DFT results

With r2SCAN+D3(BJ), we obtain for Hf₂PtTe₆ in R-3, #148 an arithmetic mean of the Voigt and Reuss shear moduli of 14.08 GPa, a Hill Young's modulus E_H of 35.78 GPa, a c11 of 67.23 GPa, a c12 of 22.53 GPa, a c13 of 12.06 GPa and a c33 of 29.47 GPa.

With PET-OMat-S (machine-learned potential), we obtain for Cr₂Os in Fd-3m, #227 an atomic volume of 12.3 Å³/atom.

Calculations on C22H8NiO6S12 in P21/c (at 3 GPa) with rVV10 (remark: doubtful: the cell isn't fully relaxed) yield a directionally averaged hole effective mass (harmonic mean) of 1.333 m0.

In experiments on unstrained GdBi2O4Cl (P4/mmm), the volume is 16.75 Å³/atom (diffraction). With GGA-PBEsol, we obtain for GdBi2O4Cl in P4/mmm (-3% biaxial strain in the (001) plane) an atomic volume of 16.0 Å³/atom.

With PBEsol+U, we obtain for a two-dimensional (2D) nanosheet of AmOCl a net spin moment of 2.00 μB per atom.

With rVV10, we obtain for Ge₃Bi₂Te₆ in R3m, #160 (under 6 GPa pressure) an average DOS within approximately ±0.4 eV of the Fermi level of 0.274 states/eV per atom.

Calculations on Ag₂CaGeS₂Se₂ in Fmm2, #42 with mBEEF (remark: doubtful: it includes the strain energy of another functional's geometry) yield a heat of formation of -0.73 eV atom⁻¹.

With DD-RSH-CAM, we obtain for Y₂AsPO₆ in R3m, #160 a calculated band gap of 6.30 eV.

Experiment gives CH4N2O (P-421m) at ambient pressure a volume of 9.23 Å³/atom (81 K, diffraction). With CHGNet 0.3.0+D3(BJ) (machine-learned potential), we obtain for urea (CH₄N₂O) in P-42₁m, #113 (under 6 GPa pressure) an atomic volume of 7.2 Å³/atom.

Calculations on ordered Zr₀.₇₅Hf₀.₂₅O₂ in Pmm2, #25 (sheared by +3% between the [100] and [010] axes) with GGA-PBEsol yield an average nearest-neighbor distance ⟨d_NN⟩ of 2.069 angstrom, a shortest Hf–neighbor distance in the first coordination shell of 2.061 angstrom and a longest Hf–X distance (X = first-shell neighbor) of 2.061 angstrom.

Calculations on Li3CrO8 in I-42m with r²SCAN yield a heat of formation of -1.24 eV atom⁻¹.

Calculations on Sr₂Cr₂O₅ in Pmmm, #47 (spin-paired calculation) with GGA-PBEsol yield an E − E(FM start) of 209.7 meV per Cr atom.

Calculations on C₄H₁₂CuN₂O₄ in P2₁/c, #14 (under 1 GPa pressure) with HSE06+D3 yield a longest Cu–X distance (X = first-shell neighbor) of 2.018 angstrom and a volume change of -4.529 %.

With HSE, we obtain for SrFeAl2 in P21/m a calculated band gap of 0.00 eV.

Calculations on GaBN2 in P3m1 (-1% biaxial strain in the (0001) plane) with QSGW yield a calculated E_g^dir of 5.497 eV.

As measured, CoFe (Pm-3m) has a saturation moment per atom of 2.4 μB (nearly complete atomic order). Calculations on B2 CoFe in Pm-3m with GGA-PBEsol yield a net spin moment of 2.24 μB per atom.